DFT results

crystal & symmetry & case & functional & remark & result & observed \\
\hline
alpha-anhydrous sodium tetraborate & - & - & HSE06 & - & calculated energy band gap 6.34 eV & - \\
CdCl2-type cobaltous chloride & R$\bar{3}$m & geometry from r2SCAN+U with rVV10 dispersion & r²SCAN+U+rVV10 with independent particles and HSE06's gap, at 589 nm & - & refractive index 1.92; double refraction 0.0710 & refractive index = 1.51 (at 630 nm) \\
chalcopyrite zinc tin diphosphide & - & - & r2SCAN & - & calculated energy band gap 1.25 eV & band gap = 1.45 eV (298 K) \\
fayalite (iron(II) orthosilicate) & - & - & r²SCANh & - & calculated minimum direct energy gap 2.07 eV & - \\
caesium triborate & P2$_1$2$_1$2$_1$ & - & RPBE & - & a-axis length 6.354 Å; b lattice parameter 8.697 Å; lattice constant c 10.177 Å & a = 6.213, b = 8.521, c = 9.17 Å (diffraction, on the paper's own axes) \\
orthorhombic zinc germanium dinitride & - & - & PBE & - & b lattice parameter 6.492 Å; lattice constant c 5.247 Å & b = 6.44 Å (powder, neutron diffraction, on the paper's own axes) \\
thio-LISICON Li$_4$GeS$_4$ & - & r2SCAN-optimized structure & G0W0@r²SCAN & - & calculated minimum direct energy gap 4.66 eV & band gap = 4.13 eV (orthorhombic) \\
δ′-Al$_3$Li & Pm$\bar{3}$m & - & r²SCAN+rVV10 & - & G$_{iso}$ 50.5 GPa; E$_{iso}$ 122 GPa; ν$_{iso}$ 0.211; elastic tensor component C$_{11}$ 148 GPa; elastic tensor component C$_{12}$ 32.1 GPa; elastic tensor component C$_{13}$ 32.1 GPa & - \\
AlTa$_4$C$_3$ MAX phase & - & - & HSE06 & - & volume per atom 12.7 Å^3/atom & volume = 12.64 Å³/atom (293 K, diffraction) \\
Cd$_3$Cs$_2$Te$_4$ & Ibam & - & r2SCAN & - & volume per atom 39.4 Å^3/atom & volume = 37.08 Å³/atom (diffraction) \\
CsCl-type AgLa & Pm$\bar{3}$m & - & LAK & - & G$_{iso}$ 17.0 GPa; E$_{iso}$ 45.5 GPa; ν$_{iso}$ 0.337; elastic tensor component C$_{11}$ 66.0 GPa; elastic tensor component C$_{12}$ 37.0 GPa; elastic tensor component C$_{13}$ 37.0 GPa & C11 = 60.3 GPa (270 K, elastic constant measurement), C12 = 43.2 GPa (270 K, elastic constant measurement) \\
cubic perovskite barium lithium fluoride & - & - & HSE06 & - & a-axis length 3.998 Å & a = 3.996 Å (inverse cubic perovskite, X-ray powder diffraction) \\
cubic perovskite rubidium cobalt trifluoride & - & - & rev-vdW-DF2 & in its own antiferromagnetic order & magnetic moment 0.00 μB/atom & - \\
rhombohedral diantimony tritelluride & - & - & revPBE+D3 & - & incompressibility 45 GPa & bulk modulus = 36.1 GPa (alpha, rhombohedral, powder, equation of state from earlier experiments) \\
NbSe3 & P21/m & - & r²SCAN+D4 & - & magnetic moment 0.00 μB/atom & - \\
neodymium hexaboride & Pm$\bar{3}$m & - & optB86b-vdW & - & elastic tensor component C$_{33}$ 466 GPa; elastic tensor component C$_{44}$ 65.3 GPa; elastic tensor component C$_{66}$ 65.3 GPa & C44 = 59 GPa (single crystal, 200 K, ultrasonic) \\